Computed values

r2SCAN gives USbTe (I4/mmm, #139) an atomic volume of 29 Å³ per atom. In the lab, USbTe (P4/nmm) shows a volume of 28.15 Å³/atom (diffraction). EAM (force field) predicts that MgZrAg (P4/nmm, #129) (remark: doubtful: it relaxed to a cell whose proportions differ from the given one's by over 8%) has an atomic volume of 21 Å³ per atom. r2SCAN gives PtPdHgIn (Pmmm, #47) (P = 16 GPa) an atomic volume of 16 Å³ per atom. HSE06+D3 gives LaFCl2 (R3m) an atomic volume of 24 Å³ per atom. PET-OMat-S (machine-learned potential) gives CsCl-type CdO an atomic volume of 13 Å³ per atom. In the lab, CdO (Fm-3m) shows a volume of 12.94 Å³/atom (diffraction). PBEsol gives TiNiPt2AlGa (Amm2, #38) an atomic volume of 14 Å³ per atom. r2SCAN predicts that TiScBr6 (R-3, #148) has an atomic volume of 28 Å³ per atom. r2SCAN predicts that B19 TiPt (Pmma) (+1.5% uniaxial strain along [010]) has an atomic volume of 16 Å³ per atom. When unstrained TiPt (Pm-3m) is measured, the volume is 16.26 Å³/atom (diffraction). PBEsol gives Sc4Bi3Se (Cmmm, #65) (ordered Immm structure with 42% unlike-atom pairs) an atomic volume of 25 Å³ per atom. PET-MAD-S 1.6 (machine-learned potential) gives Sc4H11F (Cm) an atomic volume of 8 Å³ per atom. EAM (force field) gives FeCo8 (I4/mmm, #139) (+2% axial strain in the [100] direction) an atomic volume of 11 Å³ per atom. r2SCAN predicts that Y5Ti3N8 (R-3m, #166) (+0.8% axial strain in the [1-100] direction) has an atomic volume of 13 Å³ per atom. r2SCAN predicts that Sc2AgCu2 (I4/mmm, #139) has an atomic volume of 17 Å³ per atom. r2SCAN+D4 predicts that C15H7Cl2N4O2 (P2_1/c, #14) (P = 2 GPa) has an atomic volume of 10 Å³ per atom. Measurements on C15H7Cl2N4O2 (P21/c) at ambient pressure find a volume of 11.85 Å³/atom (293 K, diffraction). rSCAN predicts that L12 FePd3 (Pm-3m) (spins ferromagnetic) has an atomic volume of 14 Å³ per atom. r2SCAN gives NiSn4 (P3_121, #152) an atomic volume of 23 Å³ per atom. WC predicts that WAl3 (I4/mmm, #139) has an atomic volume of 15 Å³ per atom. optB88-vdW gives Hf3ZrO8 (P-4m2, #115) an atomic volume of 11 Å³ per atom. r2SCAN predicts that CoAg4Cu5 (P3m1, #156) has an atomic volume of 14 Å³ per atom. HSE06+D3(BJ) gives C26H8Cl2F14N2O4 (P-1) an atomic volume of 12 Å³ per atom. PBEsol gives rhombohedral LaCoO3 an atomic volume of 11 Å³ per atom. In the lab, LaCoO3 (Pm-3m) shows a volume of 11.15 Å³/atom (diffraction). HSE06 gives Sc3Hf2N4 (R-3m) (+1% uniaxial strain along [0001]) an atomic volume of 13 Å³ per atom. optPBE-vdW gives Ti2TlN (R3m) an atomic volume of 15 Å³ per atom. rev-vdW-DF2 gives WTiMo2Se8 (Imm2) an atomic volume of 21 Å³ per atom. r2SCAN+rVV10 predicts that rhombohedral graphite (C) has an atomic volume of 9 Å³ per atom. In the lab, it shows a volume of 8.74 Å³/atom (diffraction). PET-MAD-S 1.6 (machine-learned potential) gives PbCd4Te5 (Imm2, #44) an atomic volume of 37 Å³ per atom. r2SCAN+D3(BJ) predicts that C6H9N3S2 (P2_1, #4) has an atomic volume of 12 Å³ per atom. r2SCAN gives Zr3Rh2PdAlIn2 (Amm2, #38) an atomic volume of 19 Å³ per atom. rev-vdW-DF2 predicts that Bi2Se3 (C2/m, #12) (P = 1 GPa) has an atomic volume of 27 Å³ per atom. As measured, Bi2Se3 (R-3m) at ambient pressure has a volume of 28.38 Å³/atom (diffraction). PBEsol predicts that Sr3MgFe2O9 (P-3m1, #164) (-1.5% isotropic strain within the (0001) plane) has an atomic volume of 11 Å³ per atom. PET-OMat-S (machine-learned potential) gives CdCoAl4O8 (F-43m, #216) an atomic volume of 10 Å³ per atom. PBEsol gives MnNi2Bi (P4/mmm, #123) (remark: doubtful: it relaxed to a cell whose proportions differ from the given one's by over 8%) an atomic volume of 14 Å³ per atom.